Simulation summary

Calculations on Ag2BeBr4 (I-42m) with r2SCAN+rVV10 yield a volume per atom of 28.1 Å^3/atom.
Experiment gives ReSi (P213) a volume of 13.61 Å³/atom (diffraction). With DFT-PBE, we obtain for FeSi-type rhenium monosilicide a volume per atom of 13.8 Å^3/atom.
Calculations on Fr2PdBr2Cl2 (Cmmm) with r2SCAN+rVV10 yield a volume per atom of 39.9 Å^3/atom.
Calculations on BaCa3Se4 (P-3m1) with DFT (r2SCAN) yield a volume per atom of 28.9 Å^3/atom.
Calculations on MnMoCl₆ (No. 5) with DFT (r2SCAN) yield a volume per atom of 25.5 Å^3/atom.
With r2SCAN+rVV10, we obtain for Si4O7(OH)2 (P21) a volume per atom of 12.5 Å^3/atom.
With r2SCAN+U, we obtain for Fe₃GaO₆ (No. 46) a volume per atom of 10.9 Å^3/atom.
With DFT (r2SCAN), we obtain for Ag₂MnGeS₄ (No. 82) a volume per atom of 22.1 Å^3/atom.
With DFT-PBE, we obtain for Ta₇Ni (No. 200) a volume per atom of 17.6 Å^3/atom.
Calculations on Mo3Hg (Pm-3n) with DFT (r2SCAN) yield a volume per atom of 16.4 Å^3/atom.
Calculations on TaNiBe (Cmcm) with DFT (r2SCAN) yield a volume per atom of 12.0 Å^3/atom.
With r2SCAN+rVV10, we obtain for Rb₂TcI₆ (No. 225) a volume per atom of 39.6 Å^3/atom.
Calculations on BaMgTe₂ (No. 166) with DFT-PBE yield a volume per atom of 34.6 Å^3/atom.
As measured, K2AgVSe4 (Fddd) has a volume of 28.67 Å³/atom (diffraction). With DFT-PBE, we obtain for K₂AgVSe₄ (No. 70) a volume per atom of 30.2 Å^3/atom.
With hybrid DFT (HSE06), we obtain for Rb₂CuAlP₂ (No. 84) a volume per atom of 27.4 Å^3/atom.
Measurements on Co2P (Pnma) find a volume of 10.92 Å³/atom (diffraction). With DFT (r2SCAN), we obtain for orthorhombic dicobalt phosphide a volume per atom of 10.6 Å^3/atom.
With DFT (r2SCAN), we obtain for Cu₃Mn₅O₁₂ (No. 71) a volume per atom of 9.2 Å^3/atom.
With r2SCAN+U, we obtain for Li3Ni2RhO6 (C2) a volume per atom of 8.8 Å^3/atom.
When LiReO4 (P-1) is measured, the volume is 14.47 Å³/atom (diffraction). With r2SCAN+U, we obtain for LiReO4 (Fdd2) a volume per atom of 20.5 Å^3/atom.
With DFT (r2SCAN), we obtain for Cs2WSe4 (Fd-3m) a volume per atom of 108.7 Å^3/atom.
Calculations on TaSCl (No. 186) with r2SCAN+rVV10 yield a volume per atom of 19.2 Å^3/atom.
With DFT (r2SCAN), we obtain for Ir2B3 (P63/mmc) (no spin) a volume per atom of 10.2 Å^3/atom.
Calculations on BaNi₃O₆ (No. 162) with r2SCAN+rVV10 yield a volume per atom of 12.7 Å^3/atom.
With DFT (r2SCAN), we obtain for Ba₂CeO₄ (No. 14) a volume per atom of 19.0 Å^3/atom.
With r2SCAN+U, we obtain for MnTi6TeO16 (Pmmm) a volume per atom of 10.7 Å^3/atom.
With DFT (r2SCAN), we obtain for ytterbium nickel borocarbide (No. 139) a volume per atom of 10.6 Å^3/atom.
With r2SCAN+rVV10, we obtain for ordered Hf₀.₅Zr₀.₅Se₂ (No. 10) a volume per atom of 25.4 Å^3/atom.
With DFT (r2SCAN), we obtain for YSc₂UO₆ (No. 26) a volume per atom of 12.6 Å^3/atom.
Calculations on ZrTa₆Nb₂S (No. 129) (NM calculation) with DFT-PBE yield a volume per atom of 18.5 Å^3/atom.
With DFT (r2SCAN), we obtain for Lu₃Rh₉Sn₃Si₂ (No. 189) a volume per atom of 16.5 Å^3/atom.
Calculations on CdClF (R-3m) with DFT (r2SCAN) yield a volume per atom of 19.2 Å^3/atom.
Calculations on CaSc₅Al₂ (No. 38) with DFT-PBE yield a volume per atom of 22.9 Å^3/atom.